Calculated properties

MnSe in R-3m, at 6 GPa / BLYP / atomic volume 19.2 Å³ per atom; vs observed: MnSe (P63mc) at ambient pressure: volume 24.70 Å³/atom (diffraction)
Rb2CaHfSe4 in C2/m, +3.6% uniaxial strain along [100] / GGA-PBEsol / longest center-to-vertex distance in the Rb coordination polyhedron 3.487 Å / average strain perpendicular to the loading direction -0.837 %
ordered TiCl1.5I1.5 in Amm2, uniaxial strain ∥ [100]: -1% / PBE+D3(BJ) / net magnetic moment μ 0.04 μB/atom
tausonite (strontium titanium trioxide), -3% equibiaxial strain in (111) / GGA-PBEsol / frequency of the lowest Γ-point optical mode (negative values denote imaginary frequencies) 24.28 cm⁻¹
HfY2GeO7 in Cm, uniaxial strain ∥ [010]: +1.6% / GW (G0W0 from PBE) / calculated energy gap 6.14 eV
Cr4AlSnC2 in P-6m2, +1.2% biaxial strain in the (0001) plane / PET-OMat-S (machine-learned potential) / E(ε) − E(0) 2.652 meV atom⁻¹ / average in-plane stress (tensile positive) 2.923 GPa
Ta2AlLuO8 in P2, lattice parameters set to LuScTa2O8 values / GGA-PBE / mean distance to the closest neighbouring atom 1.990 Å / mean Al-site bond distance (CN = 6) 2.043 Å
cubic BaTiO3 in Pm-3m, -2.4% uniaxial strain along [110] / SevenNet-l3i5 (machine-learned potential) (remark: without LO-TO splitting) / highest Γ-point phonon frequency 479 cm⁻¹; vs observed: unstrained BaTiO3 (P4mm): highest zone-centre phonon 515 cm⁻¹ (single crystal, Raman)
beta-PtI2 in P21/c, +4.5% shear strain between [100] and [010] / PBE0@PBE / calculated energy gap 2.34 eV
Nb3N5 in Cmcm, uniaxial strain ∥ [100]: +3.6% / GGA-PBE / atomic volume 13.1 Å³ per atom
SnGaFe6 in P-6m2, ferromagnetic configuration / GGA-PBE / atomic volume 13.0 Å³ per atom
Zn2CdMgS4 in P3m1, uniaxial strain ∥ [0001]: -3% / GGA-PBEsol (remark: without LO-TO splitting) / highest Γ-point phonon frequency 382 cm⁻¹
zinc monosulfide in P63mc / vdW-DF-C09 / average electron effective mass 0.17 m₀; vs observed: ZnS (phase not stated): electron mass 0.28 m_e (at Γ)
antiperovskite InCo3N / GGA-PBE / formation energy from the elements -0.05 eV per atom
MnCo2Nb2O8 in C2/c / PBE+U / net magnetic moment μ 0.85 μB/atom
dirubidium telluride in Fm-3m, lattice parameters set to K2Te values / HSE / calculated energy gap 3.08 eV; vs observed: unstrained Rb2Te (phase not stated): band gap 3.3 eV
rhodochrosite (manganous carbonate) in R-3c / r²SCAN / calculated energy gap 3.40 eV
FeTi in Pm-3m / GGA-PBEsol / Hill shear modulus 101.9 GPa / Young's modulus (Voigt–Reuss–Hill average) 263.4 GPa / C11 417.7 GPa / C12 107.8 GPa / C44 76.55 GPa; vs observed: C11 310 GPa (B2 (CsCl type), ultrasonic resonance and velocity), C12 86 GPa (B2 (CsCl type), ultrasonic resonance and velocity), C44 74.9 GPa (B2 (CsCl type), ultrasonic resonance and velocity)
SnMn3N in R-3m, +1.5% equibiaxial strain in (0001) / LAK / electronic DOS in a window of about ±0.4 eV centered on the Fermi energy 0.379 states/eV per atom / maximum local spin moment 3.489 μB; vs observed: unstrained SnMn3N (Pm-3m): ordered moment 2.5 μB (powder, for Mn, 250 K, neutron diffraction)
Ti4CN3 in C2/m, uniaxial strain ∥ [100]: +1.6% / GGA-PBEsol / lattice constant a 10.08 Å / lattice parameter b 2.975 Å / c 5.160 Å / theoretical density 5.354 g/cm^3 / mean distance to the closest neighbouring atom 2.109 Å / minimum first-shell distance around Ti 2.101 Å
Ir3RhAl4 in Im-3m / GGA-PBE / longitudinal wave speed c_L in a polycrystal 5.482 km/s / v_t (polycrystal) 2.935 km/s / θ_D from elastic constants 408.2 K
AuAgSe in Cmme / GGA-PBE / atomic volume 29.9 Å³ per atom
CdMnTi2O6 in R3, +1.5% biaxial strain in the (0001) plane / DFT-LDA / maximum local spin moment 4.643 μB
IrMo3O8 in R-3, -1.6% equibiaxial strain in (0001) / GGA-PBE / electronic DOS in a window of about ±0.4 eV centered on the Fermi energy 0.364 states/eV per atom / spin polarisation near the Fermi level 41.21 % / maximum local spin moment 0.886 μB / E(ε) − E(0) 8.784 meV atom⁻¹ / average in-plane stress (tensile positive) -8.683 GPa
Sn2Li7 in Cmmm / GGA-PBE / θ_D from elastic constants 358.7 K
B3P2Sb in Cmc21 / r²SCAN / theoretical density 4.393 g/cm^3 / mean distance to the closest neighbouring atom 1.998 Å / lattice constant a 3.348 Å / lattice parameter b 17.53 Å / c 5.569 Å / mean Sb-site bond distance (CN = 4) 2.221 Å
CdMnTe2 in P3m1 / GGA-PBE (remark: not the ground state) / maximum local spin moment 4.201 μB
titanium(IV) oxide in P42/nmc, lattice parameters set to HfO2 values / GW (G0W0 from PBE) / calculated energy gap 2.97 eV; vs observed: unstrained TiO2 (phase not stated): band gap 3.0 eV (298 K)
NiTa in Pm-3m, lattice parameters set to TaRu values / r²SCAN (remark: doubtful) / longitudinal wave speed c_L in a polycrystal 3.786 km/s / v_t (polycrystal) 1.460 km/s / θ_D from elastic constants 196.6 K
ordered Cd0.25Zn0.75O in Cm / GGA-PBE / atomic volume 13.5 Å³ per atom
diamond (carbon), (001) biaxial strain, ε_∥ = +2%, ε_⊥ = 0 / AIREBO (force field) / E(ε) − E(0) 16.33 meV atom⁻¹ / average in-plane stress (tensile positive) 22.07 GPa
BiSb5Se9, isolated sheet, uniaxial strain of +1.6% in the sheet plane, transverse to the shortest primitive vector / GGA-PBEsol (remark: doubtful: the k-points may have missed a band edge, or a crossing of bands) / ionisation energy 5.49 eV